Computed values

| Compound | Space group | Method | Average volume per atom [Å³/atom] | experiment |
|---|---|---|---|---|
| trigonal Hf2NbC2N | P3m1, No. 156 | GGA-PBEsol | 11.6 | - |
| A15 Ta3Sb | - | GGA-PBEsol | 18.0 | volume = 18.24 Å³/atom (diffraction) |